Simulation summary

Task: estimate the r2SCAN+rVV10 result for Mg$_{2}$InB$_{2}$ [R-3m].
Answer: volumetric mass density 4.28 g/cm^3, E$_{hull}$ (compound itself excluded from the hull) 32 meV/atom, cohesive energy 3.91 eV atom⁻¹ and DOS at E$_{F}$ 0.23 per eV per atom

Q: What does r²SCAN give for a (001) slab of Nb$_{2}$Se [P4/nmm]?
A: The work function φ is 4.02 eV.

Q: What does HSE give for spinel CdIn$_{2}$S$_{4}$?
A: The enthalpy of formation is -0.73 eV atom⁻¹.

Task: estimate the r2SCAN+rVV10 result for SrY2O4 [Pnma].
Answer: shear modulus of elasticity 70 GPa and tensile modulus 176 GPa
Experimentally, it has a shear modulus of 64 GPa (polycrystal, 99% dense, ultrasonic pulse-echo) and a Young's modulus of 162 GPa (orthorhombic).

Q: What does r²SCAN give for KZr5N6 [P-6m2]?
A: The theoretical bandgap is 0.00 eV.

Task: estimate the r²SCAN result for Na$_{2}$MgZnP$_{2}$ [Pna2$_{1}$].
Answer: enthalpy of formation -0.60 eV atom⁻¹

Q: What does r²SCAN give for CoZn$_{3}$ [I4/mmm] (remark: the magnetic order is undecided)?
A: The maximum local moment m$_{max}$ is 1.36 μ_B, the saturation magnetic polarisation J$_{s}$ is 0.00 T, the spin polarization ratio at the Fermi energy (absolute value) is 0.00 % and the lowest energy among non-FM spin configurations, referenced to FM is -2.2 meV per magnetic atom.

Q: What does r2SCAN+D4 give for a (0001) slab of NbSi$_{2}$P$_{4}$ [R3m]?
A: The surface formation energy is 0.14 J/m^2.

Q: What does an optimally tuned hybrid (PBE-based) give for CdZn$_{3}$(CN$_{2}$)$_{4}$ [C2]?
A: The tuned fraction of short-range exact exchange is 29.4 % and the second central moment of the Wannier function used in the tuning procedure is 1.22 Å².

Q: What does r2SCAN+D3 give for LiBaAsSe$_{3}$ [P-3]?
A: The volumetric mass density is 4.74 g/cm^3 and the E$_{hull}$ (compound itself excluded from the hull) is 67 meV/atom.

Task: estimate the r²SCAN result for LiMgB$_{3}$ [R-3m].
Answer: bulk modulus B$_{0}$ 63 GPa

Task: estimate the r2SCAN+rVV10 result for the (102) surface of In4Bi3 [P21/m].
Answer: work function φ 4.10 eV

Q: What does DFT-LDA give for Sc$_{6}$Ti$_{2}$O$_{13}$ [Amm2]?
A: The shear modulus of elasticity is 63 GPa and the tensile modulus is 167 GPa.

Q: What does G0W0 from r2SCAN, with spin-orbit coupling where it matters, averaged at 300 K, over all directions give for K$_{2}$TaSbO$_{6}$ [Fm-3m]?
A: The G0W0 avg. electron mass m* is 0.37 m0.

Q: What does r2SCAN+rVV10 give for LaBi [Fm-3m]?
A: The magnetic moment is 0.00 μB per atom.

Q: What does GGA-PBEsol give for Y$_{3}$As$_{2}$Se [Immm]?
A: The e-ph-limited resistivity at room temperature, minimised over current direction is 15.79 micro-ohm cm, the electrical resistivity anisotropy ratio (max/min) is 1.07, the ρ$_{ph}$(77 K) from Ziman's resistivity formula is 2.32 micro-ohm cm, the temperature coefficient of the phonon-limited resistivity at room temperature is 0.366 % per K, the Drude scattering time τ at room temperature is 16.0 fs and the PBEsol plasma energy is 4.31 eV.

Q: What does r2SCAN+rVV10 give for BiSnSe$_{2}$ [R-3m]?
A: The volumetric mass density is 7.45 g/cm^3, the E$_{hull}$ (compound itself excluded from the hull) is 143 meV/atom, the cohesive energy is 3.13 eV atom⁻¹ and the DOS at E$_{F}$ is 0.44 per eV per atom.

Q: What does r²SCAN give for the (0001) surface of CoAl3 [P63/mmc] (no spin)?
A: The work function φ is 3.65 eV.

Task: estimate the r²SCAN result for PaAu$_{2}$Sn [I4/mmm].
Answer: magnetic moment 0.00 μB per atom

Q: What does r2SCAN+rVV10 give for CdSb$_{2}$Se$_{2}$S$_{2}$ [R-3m]?
A: The magnetic moment is 0.00 μB per atom.

Task: estimate the r²SCAN result for LaAcSb$_{2}$ [R-3m].
Answer: volumetric mass density 6.77 g/cm^3, E$_{hull}$ (compound itself excluded from the hull) 5 meV/atom, cohesive energy 4.66 eV atom⁻¹ and DOS at E$_{F}$ 0.03 per eV per atom

Task: estimate the Boltzmann equation in PET-MAD, on a structure that the potential relaxed and DFT didn't result for LiCu$_{3}$Sn$_{2}$O$_{6}$ [C2/m] (temperature: 300).
Answer: average lattice thermal conductivity at room temperature from the Boltzmann transport equation with a machine-learned potential 8.13 W m⁻¹ K⁻¹, highest principal lattice thermal conductivity at room temperature from the Peierls–Boltzmann equation with a machine-learned force field 14.21 W m⁻¹ K⁻¹, smallest eigenvalue of κ$_{lat}$ (ML potential, phonon BTE, T = 300 K) 4.12 W m⁻¹ K⁻¹, lattice thermal conductivity anisotropy ratio κ$_{max}$/κ$_{min}$ at room temperature (BTE, machine-learned potential) 3.45, average lattice thermal conductivity without isotope scattering at room temperature from the Boltzmann transport equation with a machine-learned interatomic potential 8.31 W m⁻¹ K⁻¹ and MLIP-BTE average phonon linewidth normalized by frequency at room temperature 2.43 %

Task: estimate the r²SCAN result for a (102) slab of NbW$_{2}$ [I4/mmm].
Answer: work function φ 4.42 eV

Q: What does GGA-PBEsol give for Ni$_{2}$BeSi$_{2}$ [P-3m1]?
A: The enthalpy of formation is -0.54 eV atom⁻¹.